Calculated properties

Crystal, Symmetry, System, Method, Remark, Highest-frequency Γ mode without LO–TO splitting [cm-1], observed
GeSi5, I-4m2, -2.25% biaxial strain in the (001) plane, DFT (PBE), without LO-TO splitting, 503, -
SiGe, P21/m, -2% biaxial strain in the (001) plane, DFT (PBEsol), without LO-TO splitting, 492, "Si0.5Ge0.5 (diamond-type random alloy, Fd-3m): highest zone-centre phonon 490 cm⁻¹ (film, 300 K, Raman scattering)"